When the (11$\bar{2}$0) surface plane of C40 VSi$_{2}$ (7.6 Å thick film) is calculated with DFT-r2SCAN, the WF is 4.4 eV. In experiments on VSi2 (P6222), the work function is 3.2 eV (298 K). When a (10$\bar{1}$1)-oriented slab of Ti$_{3}$In$_{2}$ (roughly 8 Å in thickness, corresponding to a {411} face of the cubic parent) is calculated with optB86b-vdW, the WF is 4.3 eV. When the (110) surface plane of ordered TaW$_{0.5}$Mo$_{1.5}$N$_{2}$ (P4mm) (8.5 Å thick film) is calculated with DFT-r2SCAN, the WF is 3.7 eV. When the (101) surface plane of Ba$_{2}$LaRh (P4/nmm) (8.0 Å thick film) is calculated with DFT-HSE06, the WF is 2.4 eV. When the (010) surface plane of TaRu$_{6}$Ga$_{5}$ (Cmmm) (12.8 Å thick film) is calculated with rMS-RPBEl, the WF is 4.5 eV. When the (101) surface plane of CuAl$_{5}$ (P4/mmm) (13.6 Å thick film) is calculated with HISS, the WF is 4.0 eV. When the (311) surface plane of beta-W (5.9 Å thick film) is calculated with r2SCAN+SOC, the WF is 4.5 eV. Experimentally, W (Im-3m) has a work function of 4.55 eV ((311) face, 300 K, thermionic electron beam method). We ran DFT (LDA) on the (110) surface plane of MnP-type IrSi (Pnma) (5.6 Å thick film) and found that its WF is 4.9 eV. Measurements on IrSi (Pnma) find a work function of 5.08 eV (photoemission in UHV).